- NiCoSi2 (space group P4/mmm): r2SCAN D(E) averaged from about 0.2 eV below to about 0.2 eV above EF 0.478 states/eV per atom, mean magnitude of the group velocity on the Fermi surface 4.350 10⁵ m/s, unscreened plasma energy averaged over polarisation directions 5.317 eV, unscreened plasma energy in the basal plane 5.479 eV, Drude plasma energy ħω_p along the c axis 4.977 eV, direction-averaged ρλ 9.473 10⁻¹⁶ Ω m²
- zinc blende CdTe: PET-OMAD-S (machine-learned potential) polycrystalline longitudinal elastic wave velocity vl 3.183 km s⁻¹, transverse sound velocity vt of the polycrystalline aggregate 1.528 km s⁻¹, Debye characteristic temperature from elastic data 157.5 K; vs experimental value: longitudinal speed of sound = 3.35 km/s (zincblende), transverse speed of sound = 1.7 km/s (zincblende, 300 K), Debye temperature = 158 K (from elastic constants, from measured elastic constants)
- gamma-VH2 (space group Fm-3m), (001)-plane biaxial strain: -1.5%: r2SCAN ρλ perpendicular to the c-axis 7.383 10⁻¹⁶ Ω m², ρ0λ along c 6.410 10⁻¹⁶ Ω m², strain energy 3.010 meV atom⁻¹, direction-averaged in-plane stress σip (positive for tension) -5.313 GPa
- Au2S (space group Pn-3m): r2SCAN Poisson's ratio from the Hill-averaged bulk and shear moduli 0.476, polycrystalline longitudinal elastic wave velocity vl 2.955 km s⁻¹, transverse sound velocity vt of the polycrystalline aggregate 0.632 km s⁻¹, Debye characteristic temperature from elastic data 74.05 K
- ZnSiN2 (space group R-3m): PBEsol lowest optical phonon frequency at Γ (imaginary shown as negative) 96.41 cm-1, relative permittivity εr (electronic contribution, averaged over directions) 6.739, polarization-averaged long-wavelength refractive index 2.596, signed birefringence (nε − nω) 0.160; vs experimental value: ZnSiN2 (Pna21): refractive index = 2.18 (film, at 676.4 nm, in the basal plane, TM guided mode, assumed to be n_y)
- Ti3VCN3 (space group P4mm): SevenNet-l3i5 (machine-learned potential) formation energy -1.38 eV/atom
- Mo2NbCN2 (space group P-6m2): PBEsol formation energy -0.74 eV/atom
- Cu2BaSe2 (space group I4/mmm): r2SCAN (remark: doubtful) mh* (harmonic average over directions) 0.389 m0
- ZrSiC2 (space group P3m1), -1.2% uniaxial deformation along [11-20]: r2SCAN avg. transverse strain εT 0.334 %
- HfTiCN (space group P3m1): PET-MAD-S 1.6 (machine-learned potential) (remark: without LO-TO splitting) highest optical phonon frequency at Γ 727 cm-1
- Ti2NbC2N (space group I4mm): r2SCAN (remark: without LO-TO splitting) highest optical phonon frequency at Γ 656 cm-1
- ZrAgCuAl (space group P4mm), on the lattice of TiAgCuAl: PBEsol D(E) averaged from about 0.2 eV below to about 0.2 eV above EF 0.612 states/eV per atom, mean magnitude of the group velocity on the Fermi surface 4.639 10⁵ m/s, unscreened plasma energy averaged over polarisation directions 5.558 eV, unscreened plasma energy in the basal plane 6.062 eV, Drude plasma energy ħω_p along the c axis 4.379 eV, direction-averaged ρλ 9.105 10⁻¹⁶ Ω m²